Simulation summary

[r²SCAN] GdCo2B2 in I4/mmm: shear modulus = 108.9 GPa, Young's modulus = 264 GPa
[r2SCAN+rVV10] barium hexafluorosilicate in R-3m: shear modulus = 31 GPa, Young's modulus = 81 GPa
[PBEsol] B3 Be1 W2 in Pmm2: shear modulus = 183 GPa, Young's modulus = 457 GPa
[r²SCAN] Na1 O2 Tl1 in R-3m: shear modulus = 44 GPa, Young's modulus = 113 GPa
[r²SCAN] Be1 Cu2 Se4 Si1 in I-42m: shear modulus = 36.5 GPa, Young's modulus = 94.4 GPa
[r²SCAN] Ni4BeB4 in P-4m2: shear modulus = 110 GPa, Young's modulus = 285 GPa
[r²SCAN] LuAlB4 in Cmmm: shear modulus = 161.8 GPa, Young's modulus = 377 GPa
[r²SCAN] lithium antimonate in Pnna: shear modulus = 71 GPa, Young's modulus = 176 GPa
[r²SCAN] γ-magnesium hydride in Pbcn: shear modulus = 36 GPa, Young's modulus = 88 GPa
[r2SCAN+rVV10] O11 P2 Si1 Sn2 Tl4 in P2_1: shear modulus = 8.4 GPa, Young's modulus = 22.6 GPa
[r²SCAN] Ac1 Al1 O3 in Pm-3m: shear modulus = 135 GPa, Young's modulus = 331 GPa
[r²SCAN] zirconium titanate in P2/c: shear modulus = 87 GPa, Young's modulus = 228 GPa [measured: ZrTiO4 (alloy, Pbcn): Young's modulus = 161 GPa (impulse excitation on ceramics of several porosities)]